First-principles data

DFT (PBE) gives ordered MnS0.5Se0.5 in No. 187 (uniaxial [1-100] strain of -1%) a computed Eg of 0.0 eV. LAK predicts that HfZrSnS6 in P3m1 has a computed Eg of 1.5 eV. HSE06@PBE predicts that cubic PbZrO3 has a computed Eg of 3.5 eV. PBE0@PBE predicts that InGaAl4P6 in No. 156 has a computed Eg of 2.5 eV. PBE0@PBE predicts that orthorhombic-I HfO2 in Pbca has a computed Eg of 6.6 eV. Experimentally, HfO2 (phase not stated) has a band gap of 5.5 eV. SCAN gives Ni in No. 229 a computed Eg of 0.0 eV. In the lab, Ni (Fm-3m) shows a band gap of 0 eV (a metal, no gap). DFT-LDA gives BaSrHf2O6 in No. 38 ((001) in-plane biaxial strain of +2%, no out-of-plane cell relaxation) a computed Eg of 3.4 eV. GW (G0W0 from PBE) predicts that MgO (at 9 GPa) has a computed Eg of 8.0 eV. When MgO (Fm-3m) at ambient pressure is measured, the band gap is 7.6 eV. DFT-LDA predicts that half-Heusler TiCoSb has a computed Eg of 1.1 eV. WC gives NbPSe in No. 71 (uniaxial [010] strain of +3%) a computed Eg of 0.0 eV. DFT (PBEsol) gives TiSi3O8 in No. 115 (same cell size and shape as GeSi3O8) a computed Eg of 4.5 eV. GLLB-SC predicts that a two-dimensional (2D) nanosheet of PbHgSe2 (in-plane εxx = εyy = -0.75%) has a computed Eg of 1.0 eV. DFT (r2SCAN) predicts that Cr2OSI2 in No. 25 (at 1 GPa) has a computed Eg of 0.6 eV. PBE0@PBE predicts that HgIn2Se4 in No. 82 has a computed Eg of 1.9 eV. In experiments on it, the band gap is 1.45 eV. DFT (PBE) gives Ni2AlFe in No. 123 (uniaxial [001] strain of +1.5%) a computed Eg of 0.0 eV. HSE06@PBE predicts that Al5InGa2Sb2As6 in Pm has a computed Eg of 1.3 eV. hybrid DFT (HSE06) predicts that cristobalite-type BPO4 in No. 82 has a computed Eg of 9.2 eV. hybrid DFT (HSE06) predicts that LuBiSc2O6 in No. 123 (same cell size and shape as LuBiAl2O6) has a computed Eg of 2.6 eV. DFT (PBE) gives Mg4Zn3O7 in No. 160 (under biaxial strain of +1% in the (0001) plane) a computed Eg of 2.3 eV. HSEsol gives BiTeBr in No. 186 a computed Eg of 1.6 eV. Experimentally, BiTeBr (P3m1) has a band gap of 0.62 eV. revPBE gives CuCl in No. 225 a computed Eg of 0.2 eV. When CuCl (phase not stated) is measured, the band gap is 3.43 eV (4.2 K). DFT (PBE) gives rhombohedral GeTe (under biaxial strain of -0.5% in the (11-20) plane) a computed Eg of 0.6 eV. Experiment gives unstrained GeTe (R3m) an optical gap of 0.5 eV. GW (G0W0 from PBE) predicts that GaAl3P2As2 in No. 6 has a computed Eg of 2.1 eV. optB86b-vdW predicts that GeSb2S4 in No. 119 (at 1.5 GPa) has a computed Eg of 0.0 eV. HSE06@PBE predicts that WSeS in No. 8 (under biaxial strain of +1% in the (001) plane) has a computed Eg of 1.3 eV. In experiments on WSeS (P3m1), the optical gap is 1.9 eV (film, 1 layer, 0 K, photoluminescence). PBE+D3(BJ) gives ordered MoSe1.5Te0.5 in No. 25 ((010) in-plane biaxial strain of -2.25%, no out-of-plane cell relaxation) a computed Eg of 0.4 eV. Experimentally, MoSe1.5Te0.5 (alloy, P63/mmc) has an optical gap of 1.42 eV (1 layer, photoluminescence peak). DFT (PBEsol) gives CsRbBi2F8 in No. 10 (under biaxial strain of +0.5% in the (010) plane) a computed Eg of 4.6 eV. hybrid DFT (HSE06) gives ordered Ga0.25Al0.75As in No. 25 a computed Eg of 2.1 eV. In the lab, Ga0.25Al0.75As (alloy, F-43m) shows a band gap of 2.0 eV (300 K, indirect, Schottky barrier photoresponse). hybrid DFT (HSE06) predicts that Hf2SnGeO8 in No. 71 ((001) in-plane biaxial strain of -2.4%, no out-of-plane cell relaxation) has a computed Eg of 3.9 eV. PBE0@PBE gives Ga2AlP3 in No. 8 (Cm ordering, 39% unlike pairs) a computed Eg of 2.8 eV. rev-vdW-DF2 gives ReMoSe4 in P21/m a computed Eg of 0.0 eV. DFT (PBE) predicts that Pd5Co3Ni2 in No. 65 (same cell size and shape as Fe5Co3Ni2) has a computed Eg of 0.0 eV.